TaMnRh₆ (space group P4/mmm)
functional: mBEEF
density of states within about 0.2 eV of the Fermi level: 0.812 states/eV per atom
spin polarisation near the Fermi level: 17.36 %
largest spin moment on one atom: 3.920 μB

YCo₂Si₂ (space group I4/mmm)
functional: PET-OMat-S (machine-learned potential)
volume: 14.6 Å³/atom

WMo₂ (space group P1̄), at 15 GPa
functional: optPBE-vdW
density of states within about 0.2 eV of the Fermi level: 0.584 states/eV per atom

Nb₃HfO₈ (space group Pmmm), on the lattice of Nb3VO8
functional: r²SCAN
mean distance to the nearest neighbour: 1.998 Å
mean distance from the Hf site to its 6 nearest neighbours: 2.033 Å

Ag2B (space group P63/mmc)
functional: LDA+SOC
density of states within about 0.2 eV of the Fermi level: 0.360 states/eV per atom

LaNi₂Ge (space group Cmcm)
functional: HSEsol
calculated band gap: 0.00 eV

HfNi6Sb (space group P4/mmm)
functional: DFT-LDA
density of states within about 0.2 eV of the Fermi level: 0.478 states/eV per atom

K₂AgAuS₂ (space group Ama2)
functional: GGA-PBEsol
formation energy: -0.65 eV/atom

LuBiC₃N₆ (space group R3), -1% biaxial strain in the (0001) plane
functional: LAK
remark: doubtful
hole mass (harmonic mean over directions): 1.994 m_e

MnAl6Ga2 (space group P-62m)
functional: PBEsol+DMFT
largest lasting moment of a d shell in the paramagnet: 0.280 μB
largest instantaneous moment of a d shell: 1.855 μB
mass enhancement of the quasiparticles: 1.140

V5CoSi2 (space group P-4m2)
functional: r²SCAN
lattice constant a: 4.604 Å
lattice constant c: 4.631 Å
density: 6.257 g/cm³
mean distance to the nearest neighbour: 2.372 Å

Tl₃AsSe₃ (space group R3m), +0.75% uniaxial strain along [1-100]
functional: HSE06@PBE
calculated band gap: 0.75 eV
experimental value: unstrained Tl3AsSe3 (R3m): band gap 1.3 eV

C₈H₁₂N₄ (space group P1̄), -2.4% uniaxial strain along [001]
functional: vdW-DF-cx
calculated band gap: 2.94 eV

PuAl₂ (space group P6/mmm)
functional: GGA-PBEsol
remark: not the ground state
elastic constant C13: 48.34 GPa
elastic constant C33: 63.75 GPa
elastic constant C44: 78.66 GPa
largest spin moment on one atom: 4.767 μB
Poisson's ratio (Hill average): 0.184
longitudinal speed of sound in a polycrystal: 4.013 km/s

Co₂Cu₃Au₃ (space group P2/m)
functional: MACE-MPA-0 (machine-learned potential)
lowest optical phonon at the zone centre (negative if imaginary): -33.59 cm⁻¹

LaInTeSe (space group R3m)
functional: SevenNet-0 (machine-learned potential)
bulk modulus: 28 GPa

CSe₂ (space group P4₂/mnm)
functional: GW (G0W0 from r²SCAN)
calculated band gap: 4.47 eV

Co₄Pd₄PtCu₄ (space group I4/m)
functional: PET-OMat-S (machine-learned potential)
formation energy: 0.04 eV/atom

ZnAg₂Mn₂O₆ (space group R3̄)
functional: PET-OMat-S (machine-learned potential)
elastic constant C11: 206.5 GPa
elastic constant C12: 82.57 GPa
elastic constant C13: 57.27 GPa
elastic constant C33: 148.9 GPa
elastic constant C44: -13.85 GPa

RuO4 (space group C2/c), -1% biaxial strain in the (001) plane
functional: DD-r²SCANH
calculated band gap: 4.61 eV

Ta₂TiSi₃C₆ (space group P3m1), +2% biaxial strain in the (11-20) plane
functional: r²SCAN
strain normal to the (11-20) plane: -1.077 %

MnRu₃ (space group Pmmn), +2.4% biaxial strain in the (001) plane
functional: r²SCAN
lattice constant a: 4.284 Å
lattice constant b: 5.447 Å
lattice constant c: 4.543 Å
density: 11.22 g/cm³
mean distance to the nearest neighbour: 2.598 Å
shortest distance from Mn to its first shell of neighbours: 2.600 Å

MoAl₂SbO₈ (space group Cmmm)
functional: r²SCAN
remark: not the ground state
mean electron effective mass: 1.77 m_e

SnMn₃STe₃ (space group P3m1)
functional: WC
net magnetic moment: 1.87 μB/atom

LiCa2AgCl6 (space group R3), -1% biaxial strain in the (0001) plane
functional: optPBE-vdW
remark: doubtful
hole mass (harmonic mean over directions): 3.874 m_e

SrAuBiSe3 (space group P21/m)
functional: GGA-PBEsol
calculated band gap: 0.00 eV

Ir₄Zn₃Sn (space group I4/mmm)
functional: SevenNet-0 (machine-learned potential)
formation energy: -0.19 eV/atom

Sc₄Si₂N (space group I4/mmm), on the lattice of Sc4Ge2N
functional: HSE
calculated band gap: 0.00 eV

TaIrGe (space group P4̄3m)
functional: HISS
calculated band gap: 0.00 eV
experimental value: TaIrGe (cubic half-Heusler (LiAlSi-type), F-43m): band gap 1.64 eV (ceramic, 300 K, UV-vis diffuse reflectance)

BiZnPTe (space group R3̄m), -0.5% biaxial strain in the (0001) plane
functional: HSE06+D3
lattice constant a: 4.110 Å
lattice constant c: 41.90 Å
density: 7.038 g/cm³
mean distance to the nearest neighbour: 2.726 Å
shortest distance from Bi to its first shell of neighbours: 2.981 Å
longest distance from Bi to its first shell of neighbours: 3.064 Å

BN (space group F-43m), +3.6% shear strain between [110] and [001]
functional: revTPSS
onset of strong absorption (10 per μm): 8.880 eV
reflectance at 589 nm: 13.69 %
refractive index at 589 nm: 2.175
extinction coefficient at 589 nm: 0.000
refractive index at 193 nm: 2.454
extinction coefficient at 193 nm: 0.000
experimental value: unstrained BN (zincblende, F-43m): refractive index 2.1 (300 K)

Na₂NiPbO₄ (space group P2/m)
functional: HSE
formation energy: -1.32 eV/atom